Compound  Symmetry  System  lab value  Theory  Remark  Result
CdSnS2 (11-20)  P6_3mc  4.0 Å film  -  HSE06  -  theoretical Eg^dir 2.664 eV
La5Ru2Ga  Fmmm  -  -  PBEsol  -  N(E) within ~0.4 eV of EF 0.906 states/eV per atom
delta-SrSiO3  -  -  SrSiO3 (C2/c): formation enthalpy = -1633 kJ/mol (298 K, Kubaschewski's thermochemical tables)  r2SCAN+rVV10  -  formation energy -3.30 eV/atom
HgS (110)  P4_2/mnm  12.7 Å film  bulk HgS (cinnabar (alpha), P3121): band gap = 2.1 eV (direct)  HSEsol+SOC  -  theoretical bandgap 1.22 eV
SbSeCl  P21/m  -  -  GW (G0W0@PBE)  -  theoretical Eg^dir 1.661 eV
Mg2Zr2Zn  -  (001) film, about 10 Å thick (on the ordered crystal's own axes), with In for the outermost Mg  -  HISS+SOC  -  N(E) within ~0.2 eV of EF 0.813 states/eV per atom
MgScNi4  F-43m  neutral Ni vacancy, 24-atom cell, from the pure elements  -  MS1  doubtful: it includes the strain energy of another functional's geometry  ΔEf 2.03 eV
Sr4Al6O12S  I-43m  Sn substituting for Al, 1 in 12  -  r2SCAN  -  net μ_spin per cell 1 Bohr magnetons; largest local magnetic moment (spin contribution) 0.125 Bohr magnetons
ZnMg3S4  Fmm2  -  -  HSE06  -  harmonic average of the effective mass of holes over crystal directions 0.611 m_e
TiCo2Si  -  (110) film, about 8 Å thick, with Ni for the outermost Co  -  PBEsol  doubtful  largest local magnetic moment (spin contribution) 0.794 Bohr magnetons
In2GaAlAs4  P3m1  -  -  HSE06  -  theoretical largest Eg near the Fermi energy 0.739 eV; theoretical E_LUMO − E_HOMO 0.739 eV
Pb2SeTe  Pmn2_1  -  PbSe0.5Te0.5 (alloy, Fm-3m): band gap = 0.3 eV (300 K, optical gap)  r2SCAN  -  theoretical bandgap 0.85 eV
Si5C  P2/m  neutral V_Si (site 5 of 5), 48-atom cell, Si-rich  -  HSE06  doubtful: it includes the strain energy of another functional's geometry  ΔEf 1.66 eV
CoIrSb2O8  P-1  -  -  PBEsol  -  N(E) within ~0.4 eV of EF 0.499 states/eV per atom
Hf2AgZn2 (101)  P4/mbm  10.2 Å film  -  r2SCAN  -  avg. NN distance rNN 2.634 angstrom; film thickness measured between the outermost atomic centers 9.495 angstrom; minimum atomic pair distance r_min 2.466 angstrom
WNi6Ga  P4/mmm  -  -  PBEsol  -  theoretical bandgap 0.00 eV